Q: What does rVV10, Reuss's bound, as under hydrostatic pressure give for PbFeO(BO3) (Pnma)?
A: The bulk modulus is 75 GPa.

Q: What does vdW-DF2 give for wolframite-type WMgO4?
A: The bulk modulus is 130 GPa.
In the lab, it shows a bulk modulus of 160 GPa (wolframite, powder, high-pressure x-ray diffraction).

Task: estimate the PBE, under hydrostatic pressure result for scheelite-type MoBaO4 (I4_1/a).
Answer: bulk modulus 55 GPa
Experimentally, MoBaO4 (I41/a) has a bulk modulus of 56 GPa (scheelite, high-pressure synchrotron powder X-ray diffraction).

Task: estimate the vdW-DF2 result for filled skutterudite Os4CeP12.
Answer: bulk modulus 131 GPa
When Os4CeP12 (Im-3) is measured, the bulk modulus is 150 GPa (filled skutterudite, LaFe4P12 type, x-ray diffraction).